How well do first-principles methods describe HgTlN3O6 (R3)?

Lattice constant a: calculated: HSE06 hybrid DFT 7.838 Å | lab: 7.73 Å (powder X-ray diffraction)